formula & symmetry & case & functional & remark & result & measured \\
\hline
wurtzite SiC & - & - & G0W0+BSE & - & index of refraction n at a wavelength of 589 nm accounting for electron-hole attraction 2.745 & refractive index = 2.6686 (2H, at 500 nm) \\
A15 Nb3Sb & - & - & PET-OMat-S (machine-learned potential) & - & volume per atom 18.8 Å³/atom & volume = 18.19 Å³/atom (diffraction) \\
Ag5Pd5Sn2 & Pmma & (2,2) superlattice & GGA-PBEsol & - & volume per atom 16.4 Å³/atom & - \\
BaRh3Pb2 & P6/mmm & - & HSE & - & volume per atom 22.1 Å³/atom & - \\
Ba2Sr2SbBiO & Cm & (2,2) superlattice & vdW-DF-cx & - & CBM effective mass 0.25 mₑ & - \\
NiSnBiSb & Pm & 1 + 1 superlattice & rSCAN & - & calculated electronic band gap 0.00 eV & - \\
BaAgBi & P63/mmc & - & r²SCAN & - & formation energy per atom -0.79 eV/atom & - \\
CoVSe3 & P21/m & - & LAK & doubtful: it includes the strain energy of another functional's geometry & formation energy per atom -0.44 eV/atom & - \\
NaTaO3 & R3c & - & WC & - & CBM effective mass 0.52 mₑ & - \\
D03 Fe3Ga & - & - & AM05 & - & net spin moment 1.49 μB/atom & - \\
HfZrCu2Ga2 & P-6m2 & (2,2) superlattice & HSE & - & formation energy per atom -0.44 eV/atom & - \\
PtAuAg2 & R-3m & (1,1) superlattice & vdW-DF-C09 & - & volume per atom 16.3 Å³/atom & - \\